| Compound | Symmetry | Case | Method | Remark | Volume [Å³/atom] | measured |
|---|---|---|---|---|---|---|
| Cu₂In₃Bi₂ | C2/m | - | PBEsol | - | 22.7 | - |
| UFeGa₅ | P4/mmm | uniaxial [110] strain of +1% | SevenNet-0 (machine-learned potential) | - | 17.4 | - |
| Ca₂NiCd₃Ga₄ | P4̄m2 | - | r2SCAN+rVV10 | - | 20.5 | - |
| Mg5SSeTe3 | R3m | +1.2% uniaxial strain along [1-100] | HSE06 | - | 29.9 | - |
| Hg₇Se₆Te | R3m | - | r2SCAN | - | 30.5 | - |
| Hf₃Nb₃Pt₂ | Pmm2 | uniaxial [010] strain of -4.5% | PBEsol | - | 17.4 | - |
| CoPdAu₂In | P3m1 | uniaxial [0001] strain of -1% | HISS | - | 18.4 | - |
| zinc selenide (ZnSe) | P4₂/mnm | (100) biaxial strain, ε = -1.5% | PBEsol | - | 23.3 | unstrained ZnSe (F-43m): volume 22.55 Å³/atom (diffraction) |
| CoB4O7 | Cmcm | no spin | r2SCAN | - | 7.3 | - |
| Ta₃WS₆ | R3 | - | PET-OMat-S (machine-learned potential) | - | 17.8 | - |
| COSe | R3m | (101̄0) biaxial strain, ε = +3% | HSE06+D3 | - | 26.8 | - |
| MgCdZn₅O₇ | R3m | at a pressure of 10 GPa | mBEEF | doubtful: the differences between the cells may be largely numerical noise or rounding | 11.8 | - |
| Ru5Pt2Ni | R-3m | - | PBEsol | - | 13.8 | - |
| copper niobate (CuNb₂O₆) | C2/m | - | PBEsol | not the ground state | 11.9 | CuNb2O6 (Pbcn): volume 11.26 Å³/atom (diffraction) |
| NaCa₂GaO₄ | I4̄2m | - | LDA | - | 14.0 | - |
| Ti₃ZrBi₂P₂ | P6̄m2 | - | r2SCAN | - | 19.6 | - |
| SrPdS₂O | Cmcm | - | PET-OMat-S (machine-learned potential) | - | 19.2 | - |
| MnAl6Ge2 | P-62m | - | LDA | - | 15.4 | - |
| SrMg2Ti2O7 | Cm | Cm order with 50% unlike pairs | SevenNet-0 (machine-learned potential) | - | 11.6 | - |
| Fe₇Co₅PtNi | P4mm | - | EAM (force field) | doubtful: it relaxed to a cell whose proportions differ from the given one's by over 8% | 11.5 | - |
| Ir₄AgGa₃ | P4/mmm | - | LDA | - | 13.9 | - |
| HfSe2 | P42/nmc | - | PBEsol+SOC | - | 22.9 | - |
| AsOF | Cc | (100) biaxial strain, ε = +1% | PET-OMat-S+D3(BJ) (machine-learned potential) | - | 17.1 | - |
| La₃In₂Ga | P3̄m1 | - | MACE-MPA-0 (machine-learned potential) | - | 29.6 | - |
| GeTe₃ | P4/mmm | - | PBEsol | - | 28.9 | - |
| Sr₂HFBr₂ | P4̄m2 | - | PBEsol | - | 21.0 | - |
| BaMoPO₆ | P312 | - | vdW-DF-cx | - | 13.7 | - |
| cubic TiS2 | Fd-3m | -2.4% uniaxial strain along [001] | WC | - | 18.4 | unstrained TiS2 (C2/m): volume 39.12 Å³/atom (diffraction) |
| ZrTi2W | P4/mmm | - | PBEsol | - | 17.5 | - |
| TiMoS₂Se₂ | P3m1 | uniaxial [112̄0] strain of -1.5% | rVV10 | - | 20.3 | - |
| HfTiCu | P4/nmm | - | PET-OMat-S (machine-learned potential) | - | 17.0 | - |
| Zr₂Ti₂Au | Cmmm | - | r2SCAN | - | 19.5 | - |